Computed values

r2SCAN gives orthorhombic trichromium dicarbide a bulk modulus of 233 GPa. When it is measured, the bulk modulus is 292 GPa (powder, synchrotron XRD in a diamond anvil cell to 44.5 GPa). PBE+D3 predicts that monoclinic ZrO2 (P21/c) has a lattice constant a of 5.148 Å, a lattice constant b of 5.233 Å, a lattice constant c of 5.322 Å and a cell angle β of 99.45 degrees. When ZrO2 (P21/c) is measured, a = 5.147, b = 5.204, c = 5.313 Å (X-ray powder diffraction, on the paper's own axes). HSE06 predicts that A15 AuZr3 (Pm-3n) has a lattice constant a of 5.510 Å. Measurements on it find a = 5.482 Å (A15). HSE06 gives pyrite iron disulphide (at the r²SCAN equilibrium geometry) (remark: on the structure from r²SCAN, of the electrons alone, at long wavelengths) a refractive index of 3.16 and a birefringence of 0.000. As measured, it has a refractive index of 2.5 (pyrite type, at 496 nm). PBE predicts that ilmenite FeTiO3 (R-3) has an energy of formation of -2.20 eV/atom. In the lab, FeTiO3 (R-3) shows a formation enthalpy of -1246.4 kJ/mol (298 K). RPBE gives monoclinic cadmium metasilicate a calculated least direct gap of 2.54 eV. In experiments on CdSiO3 (P21/c), the band gap is 5.1 eV (powder, 10 K, synchrotron UV-VUV luminescence excitation edge). r2SCAN0 gives ZrAu2 (I4/mmm) a spin moment of Zr of 0.31 μB. vdW-DF2 gives chalcopyrite zinc tin diphosphide (I-42d) a bulk modulus of 52 GPa. Experimentally, it has a bulk modulus of 69.4 GPa (chalcopyrite, 298 K). PBEsol predicts that rutile manganese difluoride has a volume of 12.9 Å³/atom. Measurements on it find a volume of 13.10 Å³/atom (diffraction). r2SCAN+D3 gives fluorite-type mercury(II) fluoride a volume of 14.1 Å³/atom. Measurements on it find a volume of 14.17 Å³/atom (diffraction). QSGW gives NaAsS2 (P21/c) (on the r2SCAN structure) a calculated band gap of 3.03 eV. In experiments on it, the band gap is 2.23 eV. HSE06 with spin-orbit coupling predicts that K2Sn2S5 (C2/c) (on the r2SCAN+rVV10 structure) has a calculated least direct gap of 2.62 eV.